First-principles data

compound & symmetry & case & method & result & experiment \\
\hline
PbCdSSe & R3m, rhombohedral & +3% (11-20) biaxial strain & DFT-PBEsol & unit-cell parameter a 4.140 angstrom; c 20.52 angstrom; density 7.260 g/cm³; average nearest-neighbor distance 2.808 angstrom; shortest Se–neighbor distance in the first coordination shell 2.838 angstrom; maximum first-shell bond length around selenium 3.022 angstrom & - \\
Hf2Zr2Ti3N7 & R3m & -0.75% biaxial strain in the (0001) plane & DFT (LDA) & unit-cell parameter a 3.072 angstrom; c 53.11 angstrom; density 8.964 g/cm³; average nearest-neighbor distance 2.163 angstrom; shortest Zr–neighbor distance in the first coordination shell 2.232 angstrom; maximum first-shell bond length around zirconium 2.236 angstrom & - \\
rutile HfO2 & P42/mnm & - & DFT-PBE & unit-cell parameter a 4.881 angstrom; c 3.238 angstrom; density 9.064 g/cm³; average nearest-neighbor distance 2.104 angstrom & HfO2 (phase not stated): density = 10.108 g/cm³ (X-ray diffraction) \\
GaAlSb2 & Pm, monoclinic & -1.6% [010] uniaxial strain & DFT-PBEsol & unit-cell parameter a 7.546 angstrom; b lattice parameter 4.286 angstrom; c 10.65 angstrom; density 4.920 g/cm³; average nearest-neighbor distance 2.646 angstrom; shortest Ga–neighbor distance in the first coordination shell 2.640 angstrom & - \\
ilmenite-type MnNiO3 & - & -2.4% (11-20) biaxial strain & DFT-PBEsol & unit-cell parameter a 4.777 angstrom; c 13.03 angstrom; density 6.123 g/cm³; average nearest-neighbor distance 1.858 angstrom; shortest Mn–neighbor distance in the first coordination shell 1.839 angstrom; maximum first-shell bond length around manganese 1.940 angstrom & unstrained MnNiO3 (ilmenite, R-3): a = 4.905 Å (298 K) \\
SnSi5Ge6 & Pm, monoclinic & -0.8% [100] uniaxial strain & DFT-r2SCAN & unit-cell parameter a 6.853 angstrom; b lattice parameter 3.992 angstrom; c 9.778 angstrom; density 4.314 g/cm³; average nearest-neighbor distance 2.408 angstrom; shortest Si–neighbor distance in the first coordination shell 2.355 angstrom & - \\
Lu4Ag2LiCuS8 & Cm, monoclinic & -2.25% (001) biaxial strain & DFT-PBEsol & unit-cell parameter a 12.36 angstrom; b lattice parameter 7.538 angstrom; c 9.205 angstrom; density 6.493 g/cm³; average nearest-neighbor distance 2.397 angstrom; shortest Ag–neighbor distance in the first coordination shell 2.398 angstrom & - \\
cesium platinum iodide (Cs2PtI6) & Fm-3m, cubic & - & DFT-r2SCAN & unit-cell parameter a 11.57 angstrom; density 5.246 g/cm³; average nearest-neighbor distance 3.011 angstrom; shortest Cs–neighbor distance in the first coordination shell 4.094 angstrom; maximum first-shell bond length around cesium 4.094 angstrom & a = 11.158 Å (diffraction) \\
La2ScAlO6 & P4/mmm, tetragonal & - & DFT-PBEsol & unit-cell parameter a 3.928 angstrom; c 7.725 angstrom; density 6.208 g/cm³; average nearest-neighbor distance 2.068 angstrom & - \\
LuNi4Sn & F-43m, cubic & - & DFT-PBE & unit-cell parameter a 7.005 angstrom; density 10.21 g/cm³; average nearest-neighbor distance 2.617 angstrom; shortest Ni–neighbor distance in the first coordination shell 2.473 angstrom; maximum first-shell bond length around nickel 2.480 angstrom & a = 6.981 Å (diffraction) \\
Ta2NbSe2Te4 & Cm & -1.5% uniaxial strain along [001] & PBE+D3(BJ) & unit-cell parameter a 14.15 angstrom; b lattice parameter 3.523 angstrom; c 8.852 angstrom; density 8.895 g/cm³; average nearest-neighbor distance 2.641 angstrom; shortest Nb–neighbor distance in the first coordination shell 2.554 angstrom & - \\
Pr3MnZn10 & Pmmm, orthorhombic & - & DFT-PBE & unit-cell parameter a 4.144 angstrom; b lattice parameter 4.402 angstrom; c 15.76 angstrom & - \\